{"formula": "rhombohedral SnAl2GeO6", "sg": "R3", "xc": "DFT-PBEsol", "calculated direct gap Eg,dir [eV]": 1.907}
{"formula": "LiGaTe2", "sg": "R3m", "xc": "PBE+D3(BJ)", "remark": "doubtful: it includes the strain energy of another functional's geometry", "E_form [eV atom⁻¹]": -0.50}
{"formula": "monoclinic TiV3O8", "sg": "P2/m", "case": "under 15 GPa pressure", "xc": "vdW-DF-C09", "net spin moment [μ_B/atom]": 0.25}
{"formula": "MoSi2-type Au2Al", "xc": "EAM (force field)", "remark": "without LO-TO splitting", "highest Γ-point phonon frequency [cm^-1]": 225}
{"formula": "trigonal Ge5Si7", "sg": "P3m1", "xc": "PW91", "volume [Å³ per atom]": 22.1}
{"formula": "orthorhombic Sr2TiPbO6", "sg": "Amm2", "case": "under 3 GPa pressure", "xc": "DFT-PBE", "reciprocal of the direction-averaged inverse hole effective mass [m₀]": 1.308}
{"formula": "LaYO3", "sg": "P3m1", "case": "-0.75% uniaxial strain along [1-100]", "xc": "MACE-MPA-0 (machine-learned potential)", "volume [Å³ per atom]": 15.3}
{"formula": "Hf3N2O3", "sg": "Cmcm", "case": "at 8 GPa", "xc": "rSCAN", "reciprocal of the direction-averaged inverse hole effective mass [m₀]": 1.012}
{"formula": "orthorhombic Pt2SnSi", "sg": "Pmn21", "case": "biaxial ε∥ = +2%, (001) plane", "xc": "DFT-PBEsol", "DOS within ~0.2 eV of EF [states/eV per atom]": 0.300, "average in-plane stress (σxx + σyy)/2 (tensile > 0) [GPa]": 3.673}
{"formula": "trigonal PtMo2ReS8", "sg": "P3m1", "xc": "PBE+D3(BJ)", "E_form [eV atom⁻¹]": -0.55}
{"formula": "rhombohedral LaYCO", "sg": "R3m", "xc": "DFT-PBEsol", "volume [Å³ per atom]": 16.7}
{"formula": "monoclinic Rb2TeO3", "sg": "C2/m", "case": "biaxial ε∥ = -1%, (010) plane", "xc": "PET-OMAD-S (machine-learned potential)", "volume [Å³ per atom]": 23.1, "observed": "unstrained Rb2TeO3 (C2/m): volume = 22.73 Å³/atom (diffraction)"}
{"formula": "TiSiO4", "sg": "P-6m2", "xc": "DFT-r2SCAN", "calculated band gap [eV]": 4.37}
{"formula": "Si2GeSn", "sg": "P-4m2", "xc": "revPBE", "remark": "without LO-TO splitting", "highest Γ-point phonon frequency [cm^-1]": 364}
{"formula": "KIn2Cl3", "sg": "Immm", "xc": "SevenNet-l3i5 (machine-learned potential)", "lowest Γ-point phonon frequency excluding acoustic modes (imaginary reported as negative) [cm^-1]": -56.69}
{"formula": "HfTaTi2Si4", "sg": "Pmm2", "case": "at 6 GPa", "xc": "DFT-PBE", "DOS within ~0.2 eV of EF [states/eV per atom]": 0.566}
{"formula": "orthorhombic Fe5NiSnGe", "sg": "Amm2", "xc": "PET-OMat-S (machine-learned potential)", "VRH shear modulus G [GPa]": 54.30, "Hill-averaged Young's modulus [GPa]": 141.2, "polycrystalline Poisson's ratio ν (Hill average)": 0.300, "polycrystalline P-wave velocity [km s⁻¹]": 4.731, "shear sound speed (polycrystalline) [km s⁻¹]": 2.527, "Debye temperature from elastic constants [K]": 358.1}
{"formula": "SrZrNi4P4", "sg": "C2/m", "case": "-1% biaxial strain in the (100) plane", "xc": "DFT-PBEsol", "longest Sr–X distance (X = first-shell neighbor) [Å]": 3.056, "strain perpendicular to the (100) plane [%]": 0.853}
{"formula": "rocksalt CsCl", "case": "under uniaxial strain of +2% in the [110] direction", "xc": "DFT-PBEsol", "ρ [g cm⁻³]": 3.402, "average nearest-neighbor distance [Å]": 3.441, "minimum first-shell coordination distance d_min of Cs [Å]": 3.441, "longest Cs–X distance (X = first-shell neighbor) [Å]": 3.457, "average Poisson strain [%]": -0.715, "observed": "unstrained CsCl (halite type, Fm-3m): density = 3.23 g/cm³ (high-temperature phase)"}
{"formula": "cubic Cs2PtBr6", "sg": "Fm-3m", "case": "in the Cs2PtI6 lattice", "xc": "DFT-PBEsol", "calculated direct gap Eg,dir [eV]": 1.619}
{"formula": "monoclinic PtCo7Ge7Si", "sg": "Cm", "case": "biaxial ε∥ = -3%, (010) plane", "xc": "DFT-PBEsol", "volume [Å³ per atom]": 12.9}
{"formula": "hexagonal AlB5N6", "sg": "P-62m", "case": "under uniaxial strain of +3% in the [1-100] direction", "xc": "HSE06@PBE", "calculated band gap [eV]": 5.10}
{"formula": "monoclinic WMo2AlN4", "sg": "Cm", "xc": "DFT-PBE", "minimum first-shell coordination distance d_min of Mo [Å]": 1.997, "longest Mo–X distance (X = first-shell neighbor) [Å]": 2.115}
{"formula": "B2 MgAg", "sg": "Pm-3m", "case": "under 6 GPa pressure", "xc": "r2SCAN+rVV10", "DOS within ~0.2 eV of EF [states/eV per atom]": 0.249, "mean Fermi velocity ⟨vF⟩ [10⁵ m/s]": 13.99}